ordered Ti0.5Zr0.5N (space group P-6m2, hexagonal); optB88-vdW (remark: doubtful: it includes the strain energy of another functional's geometry); ΔHf -1.8 eV per atom
K4BrClI2 (space group Cm), 1 + 1 superlattice; HSE06; calculated Eg 5.2 eV
CoPdNi (space group P3m1, trigonal); r²SCAN; density of states within about 0.4 eV of the Fermi energy 1.003 states/eV per atom; degree of spin polarisation around EF -70.20 %; largest single-site spin moment (m_max) 2.089 μ_B
BeBr2 (space group Ibam); LDA; volume 24 A^3/atom; vs expt.: volume = 26.77 Å³/atom (diffraction)